DFT results

When InP is calculated with HSE06, on the structure from r2SCANh, of the electrons alone, at long wavelengths, the refractive index in HSE06 is 3.017 and the birefringence in HSE06 is 0.000. In experiments on InP (F-43m), the refractive index is 3.549 (at 619.9 nm, spectroscopic ellipsometry).
When Ni2InSbO6 in R3 is calculated with HSE06, on the structure from r2SCAN+U, of the electrons alone, at long wavelengths, the refractive index in HSE06 is 2.064 and the birefringence in HSE06 is 0.023.
We ran HSE06, on the structure from r2SCAN0, of the electrons alone, at long wavelengths on orthorhombic Ba2SiO4 in Pnma and found that its refractive index in HSE06 is 1.800 and its birefringence in HSE06 is 0.027. As measured, Ba2SiO4 (Pnma) has a refractive index of 1.81 (at 589 nm, least principal value, immersion).
We ran HSE06, on the structure from r2SCANh, of the electrons alone, at long wavelengths on La3AgO6 in P2/m and found that its refractive index in HSE06 is 2.169 and its birefringence in HSE06 is 0.341.
When BaTi5O11 in P21/c is calculated with HSE06, on the structure from r2SCANh, of the electrons alone, at long wavelengths, the refractive index in HSE06 is 2.213 and the birefringence in HSE06 is 0.064.
When AsBe2P3Si2 in C2 is calculated with HSE06, on the structure from r2SCANh, of the electrons alone, at long wavelengths, the refractive index in HSE06 is 2.929 and the birefringence in HSE06 is 0.024.
We ran HSE06, on the structure from r2SCAN+U, of the electrons alone, at long wavelengths on O9Sr2V3 in Cc and found that its refractive index in HSE06 is 1.964 and its birefringence in HSE06 is 0.043.
When AgIn3Sb2Te2 in P-4m2 is calculated with HSE06, on the structure from HSEsol, of the electrons alone, at long wavelengths, the refractive index in HSE06 is 3.302 and the birefringence in HSE06 is 0.058.
When Ca2NiO6W in P21/c is calculated with HSE06, on the structure from r2SCAN+U, of the electrons alone, at long wavelengths, the refractive index in HSE06 is 2.097 and the birefringence in HSE06 is 0.022.
When tetragonal spinel Cr2CuO4 is calculated with HSE06, on the structure from r2SCAN+U, of the electrons alone, at long wavelengths, the refractive index in HSE06 is 2.316 and the birefringence in HSE06 is 0.065.
When Mn3(BO3)2 in Pnnm is calculated with HSE06, on the structure from r2SCAN+U, of the electrons alone, at long wavelengths, the refractive index in HSE06 is 1.816 and the birefringence in HSE06 is 0.031. In experiments on Mn3(BO3)2 (Pnnm), the refractive index is 1.792 (at 589 nm, least principal value).
We ran HSE06, on the structure from r2SCANh, of the electrons alone, at long wavelengths on KNbS5 in P21/c and found that its refractive index in HSE06 is 2.308 and its birefringence in HSE06 is 0.610.
When Ga2O5Pb in Cmcm is calculated with HSE06, on the structure from r2SCANh, of the electrons alone, at long wavelengths, the refractive index in HSE06 is 2.045 and the birefringence in HSE06 is 0.158.
We ran HSE06, on the structure from r2SCANh, of the electrons alone, at long wavelengths on foordite Nb2O6Sn and found that its refractive index in HSE06 is 2.389 and its birefringence in HSE06 is 0.247.
When wurtzite-stannite CdCu2GeS4 is calculated with HSE06, on the structure from r2SCANh, of the electrons alone, at long wavelengths, the refractive index in HSE06 is 2.545 and the birefringence in HSE06 is 0.081.
We ran HSE06, on the structure from r2SCAN+U, of the electrons alone, at long wavelengths on hexagonal CoO and found that its refractive index in HSE06 is 2.069 and its birefringence in HSE06 is 0.018. Measurements on CoO (Fm-3m) find a refractive index of 2.3 (at 589 nm).
We ran HSE06, on the structure from r2SCAN, of the electrons alone, at long wavelengths on wollastonite-type CaGeO3 and found that its refractive index in HSE06 is 1.684 and its birefringence in HSE06 is 0.027.
When pyrochlore Lu2O7Pt2 is calculated with HSE06, on the structure from r2SCANh, of the electrons alone, at long wavelengths, the refractive index in HSE06 is 2.380 and the birefringence in HSE06 is 0.000.
We ran HSE06, on the structure from r2SCAN, of the electrons alone, at long wavelengths on Ca3N3V in Cmcm and found that its refractive index in HSE06 is 2.516 and its birefringence in HSE06 is 0.619.
When orthorhombic La2O7Ti2 in Cmc21 is calculated with HSE06, on the structure from r2SCAN, of the electrons alone, at long wavelengths, the refractive index in HSE06 is 2.175 and the birefringence in HSE06 is 0.073.
We ran HSE06, on the structure from r2SCAN+U, of the electrons alone, at long wavelengths on double perovskite In2MnNiO6 and found that its refractive index in HSE06 is 2.392 and its birefringence in HSE06 is 0.057.
When rhombohedral BaO3Ti is calculated with HSE06, on the structure from r2SCAN, of the electrons alone, at long wavelengths, the refractive index in HSE06 is 2.203 and the birefringence in HSE06 is 0.101. As measured, BaO3Ti (P4mm) has a size of the birefringence of 0.07 (single crystal). As measured, BaO3Ti (phase not stated) has a refractive index of 2.4 (single crystal, at 589 nm, described as isotropic).
When O7SrV3 in Pmmn is calculated with HSE06, on the structure from r2SCAN+U, of the electrons alone, at long wavelengths, the refractive index in HSE06 is 1.870 and the birefringence in HSE06 is 0.035.
We ran HSE06, on the structure from r2SCAN+rVV10, of the electrons alone, at long wavelengths on AsPO5 in P212121 and found that its refractive index in HSE06 is 1.724 and its birefringence in HSE06 is 0.050.
We ran HSE06, on the structure from r2SCAN+rVV10, of the electrons alone, at long wavelengths on BiCuTe2 in P3m1 and found that its refractive index in HSE06 is 4.631 and its birefringence in HSE06 is 0.830.
When jeppeite (K2O13Ti6) is calculated with HSE06, on the structure from r2SCANh, of the electrons alone, at long wavelengths, the refractive index in HSE06 is 2.088 and the birefringence in HSE06 is 0.222.
When CuO8W2Y in P2/c is calculated with HSE06, on the structure from r2SCAN0, of the electrons alone, at long wavelengths, the refractive index in HSE06 is 2.152 and the birefringence in HSE06 is 0.215.
When O6Sc2Te in P321 is calculated with HSE06, on the structure from r2SCANh, of the electrons alone, at long wavelengths, the refractive index in HSE06 is 1.943 and the birefringence in HSE06 is 0.053.
When delafossite CuN2Nb is calculated with HSE06, on the structure from r2SCANh, of the electrons alone, at long wavelengths, the refractive index in HSE06 is 3.434 and the birefringence in HSE06 is 0.564.
When ZnTe in F-43m is calculated with HSE06, on the structure from r2SCAN+rVV10, of the electrons alone, at long wavelengths, the refractive index in HSE06 is 2.708 and the birefringence in HSE06 is 0.000. Experimentally, it has a refractive index of 2.7 (cubic, at 10600 nm).
When BaCr2O4 in Pmmn is calculated with HSE06, on the structure from r2SCAN+U, of the electrons alone, at long wavelengths, the refractive index in HSE06 is 2.015 and the birefringence in HSE06 is 0.111.
We ran HSE06, on the structure from r2SCANh, of the electrons alone, at long wavelengths on O13Ti8 in R-3 and found that its refractive index in HSE06 is 3.571 and its birefringence in HSE06 is 0.096.